Simulation summary

| Compound | Space group | Case | Method | Remark | Result | expt. |
|---|---|---|---|---|---|---|
| Ge3SiO8 | #12 | - | WC | - | calculated band gap 1.66 eV | - |
| NiAs-type CrSb | P63/mmc | - | r²SCAN | doubtful: a reported test of magnetic order or of stability may not show what is said of it | net moment 1.54 μB/atom | - |
| GeSi2N4 | #11 | - | HSEsol | - | calculated widest gap near the Fermi level 5.233 eV; calculated gap between filled and empty levels 5.233 eV | - |
| ε-cobalt monosilicide | - | neutral Si vacancy, 32-atom cell, Si-rich | GGA-PBE | doubtful: it includes the strain energy of another functional's geometry | defect formation energy 2.37 eV | - |
| RuIr | #123 | (110) face, 7.6 Å film | GGA-PBEsol | - | work function 5.35 eV | - |
| TaWN2 | #187 | (11-20) face, 7.3 Å film | r²SCAN | - | calculated band gap 0.00 eV | - |
| Pd4Ag5Sn3 | #156 | - | GGA-PBEsol | - | volume 17.0 Å³/atom | - |
| theta-aluminum oxide | #12 | - | PET-OMat-S (machine-learned potential) | - | volume 9.6 Å³/atom | volume 9.37 Å³/atom (diffraction) |
| CoPtAl2 | #123 | (110) face, 6.4 Å film | GGA-PBE | - | surface energy 1.44 J/m2 | - |
| θ-Al2Cu | #140 | - | PET-MAD-S 1.6 (machine-learned potential) | - | volume 14.5 Å³/atom | volume 14.96 Å³/atom (diffraction) |
| Sn3Bi2 | #164 | (0001) face, 21.0 Å film | r²SCAN+SOC | doubtful: the k-mesh, or the interpolation on it, may be too coarse | density of states within about 0.2 eV of the Fermi level 0.541 states/eV per atom | - |
| O1-nickel dioxide | #164 | neutral F interstitial, 27-atom cell | WC | - | net spin moment of the cell 0.924 μB; largest spin moment on one atom 0.165 μB | - |
| BiSb3Te6 | #8 | neutral Te-on-Sb antisite (site 2 of 3), 30-atom cell | r²SCAN+rVV10 | - | calculated gap between filled and empty levels 0.000 eV | - |
| NaBiSSe | R3m | (11-20) surface, 8.2 Å film | AM05 | - | surface energy 0.43 J/m2 | - |
| TiAl3O6 | #146 | - | LDA (VWN) | - | density of states within about 0.4 eV of the Fermi level 0.354 states/eV per atom; spin polarisation near the Fermi level 95.60 %; largest spin moment on one atom 0.766 μB | - |
| GeAsSe | - | Ga substituting for Ge (site 2 of 2) in a sheet, 1 in 8 | r²SCAN+D3(BJ) | doubtful: it includes the strain energy of another functional's geometry | substitution energy 0.41 eV | - |
| hexagonal close-packed ruthenium | - | (0001) face, 12.7 Å film | GGA-PBE | - | density of states within about 0.2 eV of the Fermi level 1.043 states/eV per atom | - |
| B1 potassium chloride | - | (001) face, 12.5 Å film | r²SCAN | - | electron affinity 0.73 eV | KCl (Fm-3m): electron affinity 0.4 eV |
| Tl2ZnI2Cl2 | #4 | - | AM05 | - | volume 33.4 Å³/atom | - |
| CaCl2 (calcium chloride) | - | (001)-cut slab, about 10 Å thick, with Sr for the outermost Ca | LDA | - | electron affinity 1.13 eV | - |
| Ag2InGaTe4 | #82 | - | r²SCAN | - | shear modulus (Hill average) 15.78 GPa; Young's modulus (Hill average) 42.26 GPa; energy of mixing from AgInTe2 and AgGaTe2 in the I-42d structure 1.568 meV/atom; Poisson's ratio (Hill average) 0.339; longitudinal speed of sound in a polycrystal 3.331 km/s; transverse speed of sound in a polycrystal 1.644 km/s | - |
| ZrSn3S3Se5 | #6 | neutral Zr self-interstitial, 24-atom cell | PBE+D3(BJ) | - | largest shift of a host atom 0.381 Å | - |
| BaSrAlNbO6 | #139 | - | rSCAN | doubtful | mean electron mass 0.44 m_e | - |
| vacancy-ordered double perovskite rubidium hexaiodoplatinate | - | - | HSE06 | - | calculated widest gap near the Fermi level 1.069 eV; calculated gap between filled and empty levels 1.069 eV | band gap 1.33 eV (powder) |
| LiFe6Si4 | #166 | - | GGA-PBEsol | - | volume 11.6 Å³/atom | - |
| HfTi3O8 | #8 | N replacing O (site 1 of 8), 1 in 24 | HSE06 | - | calculated gap between filled and empty levels 2.117 eV; net spin moment of the cell 1 μB; largest spin moment on one atom 0.564 μB | - |
| rock-salt CsCl | Fm-3m | Se substituting for Cl, 1 in 16 | PW91 | - | calculated widest gap near the Fermi level 3.685 eV; calculated gap between filled and empty levels 0.000 eV | undoped CsCl (Pm-3m): band gap 8.3 eV |
| CuAu-type InGaAs2 | - | Ti replacing Ga, 1 in 8 | GGA-PBEsol | - | net spin moment of the cell 0.926 μB; largest spin moment on one atom 0.609 μB | - |
| In5GaP2As4 | #6 | - | MACE-MPA-0 (machine-learned potential) | - | energy of formation -0.25 eV/atom | - |
| Pb6SSe5 | #12 | - | r²SCAN | - | calculated widest gap near the Fermi level 0.737 eV; calculated gap between filled and empty levels 0.737 eV | - |
| zinc-blende CdTe | F-43m | - | PET-MAD-S 1.6 (machine-learned potential) | - | longitudinal speed of sound in a polycrystal 2.926 km/s; transverse speed of sound in a polycrystal 1.247 km/s; elastic Debye temperature 128.1 K | longitudinal speed of sound 3.08 km/s, transverse speed of sound 1.7 km/s (zincblende, 300 K), Debye temperature 160 K (zincblende, calorimetric, low-temperature limit) |
| IrRh2Al3 | #12 | Sn replacing Al (next to 2 Ir and 6 Rh), 1 in 12 | PET-OMAD-S (machine-learned potential) | - | substitution energy 2.09 eV | - |